Simulation summary

[r²SCAN] TlAg7Al8S16 in P1, no spin: average volume per atom = 21.7 Å^3/atom
[r²SCAN] Zr2Fe3Ni4 (001) surface in C2/m, no. 12: γ_surf = 2.05 J/m^2
[r²SCAN] TiV2Mo3B4 (001) surface in Amm2, no. 38: γ_surf = 3.86 J/m^2
[the RPA on the rivals' mixture (on r2SCAN's orbitals)] NaSc4S5 in R-3m, no. 166: energy relative to the competing phase assemblage in the random-phase approximation = 20 meV atom⁻¹
[r2SCAN+rVV10] Ag2HgGeTe4 in I-4, no. 82: calculated density = 6.53 g/cm³, energy relative to the most stable decomposition products = 5 meV atom⁻¹, E_coh = 2.72 eV/atom
[r2SCAN+rVV10] Ta5S2 in I4/mmm, no. 139: calculated density = 13.54 g/cm³, energy relative to the most stable decomposition products = 36 meV atom⁻¹, E_coh = 7.44 eV/atom, DOS(EF) = 0.40 per eV per atom
[r2SCAN+rVV10] cesium thiocyanate (CsSCN) in Pnma, no. 62, (012) facet: γ_surf = 0.25 J/m^2
[r²SCAN] ZrMoMn (112) surface in Imma, no. 74: γ_surf = 2.35 J/m^2
[r²SCAN] FeNi12Si3 in P4/mmm (remark: the magnetic order is undecided): max. atomic moment = 3.24 μB, μ_0M_s = 0.45 T, modulus of the electron spin polarization P(EF) = 55 %, energy of the lowest non-ferromagnetic order relative to the ferromagnetic state = 2 meV per magnetic atom
[r²SCAN] Ti2Mn3Si in P63/mmc, (10-11) surface: γ_surf = 2.36 J/m^2
[r2SCAN+U] nickel metavanadate (NiV2O6) in P-1, no. 2: calculated density = 4.36 g/cm³, energy relative to the most stable decomposition products = 0 meV atom⁻¹
[r²SCAN] ScGe3 in Cmcm, no. 63: calculated VBM–CBM gap = 0.00 eV
[r²SCAN] Sc2GeTe4 in C2/m, no. 12: magnetic moment = 0.00 μB per atom
[r2SCAN+rVV10] Pb27CoSn8Te36 in Pm, no. 6: magnetic moment = 0.00 μB per atom
[r2SCANh] Al7HfTa16O48 in Fmmm, no. 69: heat of formation = -3.09 eV/atom
[GGA-PBEsol] HoAuIn in P-62m, no. 189: calculated density = 12.10 g/cm³, energy relative to the most stable decomposition products = -61 meV atom⁻¹, DOS(EF) = 0.35 per eV per atom
[HSE06+D3] ordered AgAlSe1.5S0.5 in C2, no. 5: magnetic moment = 0.00 μB per atom
[the study of adsorption in HSE06+D4 (starting from r2SCAN's structures)] zircon-type NbBO4 (101) surface: HSE06-D4 adsorption energy of OH = 2.217 eV
[r2SCAN+rVV10] Ag16HfSn7Te16Se8 in Pm, no. 6: magnetic moment = 0.00 μB per atom
[RPBE] CePd7Au4 (120) surface in P-1, no. 2: E_vac − EF = 4.42 eV
[r²SCAN] MnFeGa2 in Pmmm, no. 47: magnetic moment = 0.00 μB per atom
[r²SCAN] Mn5Ga2Al in I4/mmm, no. 139: magnetic moment = 0.00 μB per atom
[r2SCAN+rVV10] γ′-gallium(II) selenide: heat of formation = -0.67 eV/atom [measured: GaSe (P-6m2): formation enthalpy -159 kJ/mol (298 K)]
[r²SCAN] Sc3Zr4N8 in C2/m, no. 12, Va_N⁰ center: ΔM_tot per vacancy = 1.01 μB
[r²SCAN] NaAlTi3O8 (100) surface in Cm, no. 8: γ_surf = 1.08 J/m^2
[r2SCAN+rVV10] NaZr3Te6 in P-31m, no. 162: shear modulus G = 17 GPa, Young's modulus (Y) = 42 GPa
[r2SCAN+rVV10] Ca3AlSb3 in Pnma: heat of formation = -1.02 eV/atom
[r²SCAN] CuZn2GaTe4 in I-42m, no. 121: ε∞ (r2SCAN) = 9.38
[r²SCAN] CaZnSnS4 in Fdd2, no. 43: B0 = 43 GPa
[r2SCAN+rVV10] Zr2CuSi2 (101) surface in C2/m, no. 12: E_vac − EF = 4.04 eV
[r²SCAN] Zr5Sb3P in P63/mcm, no. 193: average volume per atom = 21.0 Å^3/atom
[r²SCAN] LaPtIn in P-62m: magnetic moment = 0.00 μB per atom